DFT results

Q: What does PET-OMat-S (machine-learned potential) give for a neutral native chlorine interstitial in Cl3Zr in P6_3/mcm (24-atom host supercell, Cl-rich regime) (remark: doubtful: it includes the strain energy of another functional's geometry)?
A: The E_f is -0.57 eV.

Task: estimate the GGA-PBE result for the O4SZn(100) surface in I-4 (5.0 Å thin film).
Answer: nearest-neighbor distance averaged over all atoms 1.557 Å, film thickness t from the outermost nuclear positions 4.311 Å and shortest interatomic distance 1.438 Å

Task: estimate the GGA-PBEsol result for Cd3S2Se2Zn in Pm.
Answer: enthalpy of formation -0.60 eV atom⁻¹

Q: What does PBE+D3(BJ) give for a sheet of SnSSe in C2/m (1 layer)?
A: The enthalpy of formation is -0.36 eV atom⁻¹.

Q: What does DFT-LDA give for the AgCo(11-20) surface in P-6m2 (5.3 Å thin film)?
A: The WF is 4.39 eV.

Q: What does PBE+D3 give for C3Ge4Si7 in R3m?
A: The density of states N(E) averaged over approximately E_F ± 0.4 eV is 0.105 states/eV per atom.

Q: What does PBE+D3(BJ) give for GaInSe2 in P6_3mc?
A: The hole conductivity effective mass (directional harmonic mean) is 0.137 m_e, the modulus of rigidity (Hill average) is 16.25 GPa, the VRH-averaged elastic modulus E is 41.03 GPa, the C11 is 74.43 GPa and the C12 is 22.07 GPa.

Q: What does PBEsol+D3(BJ) give for the (100) surface of Ga2AlP3 in I-4m2 (5.8 Å film) (remark: doubtful: it includes the strain energy of another functional's geometry)?
A: The γ_surf is 1.26 J m⁻².

Q: What does r²SCAN give for the (010) surface of Sc2In3AlN6 in C2/m (14.4 Å film)?
A: The EA is 3.30 eV.

Task: estimate the PW91 result for the rutile F2Mg(001) surface (6.0 Å thin film).
Answer: ionization potential (IP) 8.29 eV

In the lab, bulk AsPtSr (P63/mmc) shows a band gap of 0 eV (a metal, no gap).
Q: What does DFT-LDA give for the AsPtSr(11-20) surface in P6_3/mmc (8.4 Å thin film)?
A: The computed E_g is 0.00 eV.

Q: What does GGA-PBE give for nitrogen at the oxygen position (site 3 of 4) in Hf3O8Zr in P2/m (1/16 substitution)?
A: The net spin magnetic moment per cell is 1 μ_B and the largest local magnetic moment (spin contribution) is 0.609 μ_B.

Measurements on Al3GaO6 (alloy, R-3c) find a band gap of 7.88 eV (film, XPS energy-loss onset).
Q: What does GGA-PBEsol give for Pb substituting for Al (site 1 of 3) in Al3GaO6 in Cm (1 in 9)?
A: The computed largest energy gap near the Fermi level is 1.912 eV and the computed electronic gap between occupied and empty levels is 0.000 eV.

As measured, SnTe (Fm-3m) has a band gap of 0.3 eV (0 K).
Task: estimate the HSE result for rock-salt SnTe in Fm-3m.
Answer: computed lowest direct bandgap 0.190 eV

Q: What does GGA-PBE give for MoW3Se2Te6 in Pmm2 (remark: doubtful: it includes the strain energy of another functional's geometry)?
A: The alloy formation enthalpy from the Pmm2 parent compounds Mo2SeTe3 and W2SeTe3 is 4.617 meV per atom.

Task: estimate the HSE06@PBE result for the HgMgS4Zn2(11-20) surface in P3m1 (7.8 Å thin film).
Answer: computed E_g 2.98 eV